Within MS2, an ultrathin sheet of Tl<sub>4</sub>HF<sub>3</sub> (remark: doubtful) is found to have an ionization potential (IP) of 4.54 eV.
A film, in (100) orientation, of HfO<sub>2</sub> (film thickness ~10 Å) was studied in AM05, where its ionization potential (IP) equals 7.66 eV.
The (11-20) surface of CuPt-ordered In2PAs [R3m] (4.2 Å film) was studied in HSE06@PBE, where its ionization potential (IP) equals 5.58 eV.
Within PBE+D3(BJ), the (001) surface plane of B1 ZnO (t<sub>film</sub> = 10.8 Å) is found to have an ionization potential (IP) of 5.16 eV. Experimentally, ZnO (P63mc) has an ionisation energy of 7.47 eV.
Within PBE+U, the (10-10) surface of CoF3 [R-3c] (4.4 Å film) (remark: not the ground state) is found to have an ionization potential (IP) of 9.00 eV.
Within HSE06@PBE, the (11-20) surface plane of CaPbS<sub>2</sub> [#166] (t<sub>film</sub> = 8.1 Å) is found to have an ionization potential (IP) of 4.84 eV.
Within PBE+U+D3(BJ), the (11-20) surface plane of delafossite LaCuO<sub>2</sub> [#166] (t<sub>film</sub> = 7.6 Å) is found to have an ionization potential (IP) of 3.81 eV.
Within DFT (PBEsol), the (100) surface plane of BaHfTe<sub>3</sub> [#62] (t<sub>film</sub> = 12.0 Å) is found to have an ionization potential (IP) of 5.08 eV.
Within HSE06@PBE, the (10-11) surface plane of corundum-type In<sub>2</sub>O<sub>3</sub> [#167] (t<sub>film</sub> = 4.6 Å) is found to have an ionization potential (IP) of 7.17 eV. In experiments on In2O3 (Ia-3), the ionisation energy is 8.15 eV.
The (110) surface of NaLiSiH6 [F-43m] (7.5 Å film) was studied in DFT (PBE), where its ionization potential (IP) equals 4.62 eV.
Within r²SCAN+D3(BJ), a sheet of SnSSe [P63mc] (3 layers) (remark: doubtful) is found to have an ionization potential (IP) of 6.68 eV.
The (110) surface plane of TiO<sub>2</sub>-B (t<sub>film</sub> = 7.2 Å) was studied in HSEsol, where its ionization potential (IP) equals 8.46 eV. Experiment gives TiO2 (P42/mnm) an ionisation energy of 8 eV ((110) face).